{"formula": "ordered In0.4Ga0.2Al0.4P", "sg": "Cm", "case": "+2.25% biaxial strain in the (100) plane", "xc": "MACE-MPA-0 (machine-learned potential)", "elastic strain energy [meV/atom]": 10.69, "mean in-plane stress σ_∥ (positive = tensile) [GPa]": 3.236}
{"formula": "Ga7PSb6", "sg": "R3m", "xc": "r2SCAN+SOC", "near-Fermi-level density of states (DOS, window half-width ≈ 0.4 eV) [states/eV per atom]": 0.031}
{"formula": "TlBiMo2O6", "sg": "Pmm2", "case": "+1.5% biaxial strain in the (100) plane", "xc": "rev-vdW-DF2", "remark": "doubtful", "elastic strain energy [meV/atom]": 5.798}
{"formula": "LuCdGe", "sg": "P63/mmc", "case": "on the lattice of LuAuGe", "xc": "r²SCAN", "calculated energy band gap [eV]": 0.00}
{"formula": "Tl2SnCl6 (thallium hexachlorostannate)", "sg": "Fm-3m", "case": "+1.6% biaxial strain in the (110) plane, other dimensions held", "xc": "HSE06@PBE", "calculated smallest direct gap [eV]": 3.781}
{"formula": "IrSn2", "sg": "Fm-3m", "case": "at 2 GPa", "xc": "PW91", "remark": "without LO-TO splitting", "highest optical phonon frequency at Γ [cm⁻¹]": 147}
{"formula": "TiSiC2", "sg": "Cm", "case": "-2.4% biaxial strain in the (001) plane", "xc": "PET-OMat-S (machine-learned potential)", "elastic strain energy [meV/atom]": 13.95, "mean in-plane stress σ_∥ (positive = tensile) [GPa]": -7.972}
{"formula": "LiCuO", "sg": "Cmme", "xc": "MACE-MPA-0 (machine-learned potential)", "V/N [Å3/atom]": 13.0, "experiment": "LiCuO (I4/mmm): volume 11.50 Å³/atom (diffraction)"}
{"formula": "TiSnSi2O8", "sg": "C2", "xc": "MACE-MPA-0+D3(BJ) (machine-learned potential)", "remark": "doubtful: the cells may differ in a second way, such as a distortion that only some of them made, so their differences needn't come from the stated change", "V/N [Å3/atom]": 17.9}
{"formula": "Pb2HfSnO6", "sg": "Fm-3m", "xc": "r²SCAN", "conduction-band effective mass [m0]": 0.30}
{"formula": "BaSrF4", "sg": "P4/nmm", "xc": "PET-MAD-S 1.6 (machine-learned potential)", "lowest optical-branch frequency at the BZ center (negative for an imaginary mode) [cm⁻¹]": 67.49}
{"formula": "MnRuAs", "sg": "P-62m", "case": "-1.5% biaxial strain in the (0001) plane", "xc": "PBEsol", "perpendicular strain ε_⊥ along the (0001) normal [%]": 1.664}